r2SCAN meta-GGA predicts that YRh$_{2}$ in Fd$\bar{3}$m has an average volume per atom of 17.6 Å³/atom. In the lab, it shows a volume of 17.49 Å³/atom (diffraction).
r2SCAN with independent particles and G0W0's gap gives cubic potassium tantalate (single point on the r2SCAN geometry) a high-frequency relative permittivity of 4.31. Measurements on it find an electronic permittivity of 4.3 (single crystal, infrared reflectivity).
B3LYP predicts that α-Sn in Fd-3m (remark: the same as without the splitting, since it has no polar mode) has a highest zone-center phonon frequency with LO-TO splitting of 183 cm^-1. As measured, it has a zone-centre LO phonon of 200 cm⁻¹ (298 K, semiconducting form).
r2SCAN0 predicts that tolbachite (copper(II) chloride) has a theoretical bandgap of 4.33 eV.
LAK predicts that K2AgIn3Se6 in C2/c has a lattice constant a of 11.948 Å, a b-axis length of 11.926 Å, a unit-cell edge length c of 21.513 Å and a β of 98.10 degrees.
DFT (PBE) predicts that Ca$_{4}$Al$_{6}$WO$_{16}$ in I$\bar{4}$3m has an incompressibility of 82 GPa. Experimentally, Ca4Al6WO16 (sodalite type) has a bulk modulus of 59 GPa.
r2SCAN+rVV10 gives TlHgCl3 in Pnma an average volume per atom of 26.8 Å³/atom.
B3LYP gives Mn3Al2Si3O12 in Ia-3d an E$_{f}$ of -2.83 eV/atom. In the lab, it shows a formation enthalpy of -5693.6 kJ/mol (spessartine, 298 K).
r2SCANh predicts that rock-salt SrS in Fm-3m (remark: of the electrons alone, at long wavelengths) has a refractive index of 2.04 and a birefringence of 0.000. Experiment gives it a refractive index of 2.107 (B1, at 589 nm).
BLYP gives Heusler Co2FeGe in Fm-3m an average volume per atom of 12.4 Å³/atom.
r2SCAN+D3 predicts that EuIn2As2 in P63/mmc has an E$_{f}$ of -0.80 eV/atom.
BLYP predicts that InNbO$_{4}$ (indium niobate) in P2/c has a theoretical direct band gap of 3.15 eV.